| compound | symmetry | system | observed | method | result |
|---|---|---|---|---|---|
| Cd4TeSe3 | P-43m | - | - | BLYP | mean atomic volume 32.4 Å3/atom |
| Hf2CN | P4/mmm | neutral point defect V_N, 32-atom cell | - | DFT (PBE) | mean outward displacement of first-shell atoms from the defect site 0.078 Å; largest displacement of a host atom 0.082 Å |
| PdNiSi2 | P21/m | (001) surface, 5.8 Å film | - | DFT (PBEsol) | vacuum work function 4.63 eV |
| CdZn3O4 | P3m1 | neutral point defect Li_i, 32-atom cell, from the pure elements | - | MACE-MPA-0+D3(BJ) (machine-learned potential) | defect formation energy -1.13 eV |
| NaCl-type MgTe | - | - | MgTe (F-43m): band gap = 3.6 eV | HSE06 hybrid DFT | calculated largest energy gap near the Fermi level 1.034 eV; calculated ε(lowest unoccupied) − ε(highest occupied) 1.034 eV |
| TiRuO4 | Cmmm | - | - | DFT (PBE) | ΔHf -1.95 eV atom⁻¹ |
| fcc Ag(111) | - | 9.4 Å film | - | DFT (PBEsol) | electronic density of states near the Fermi level (within about 0.2 eV) 0.293 states/eV per atom |
| rock-salt RbF | - | - | electronic permittivity = 2 (square of refractive index), refractive index = 1.396 (cubic, at 589 nm) | DFT (PBEsol) | ε∞ (isotropic average) 2.146; mean long-wavelength refractive index 1.465; optical birefringence (extraordinary minus ordinary) 0.000 |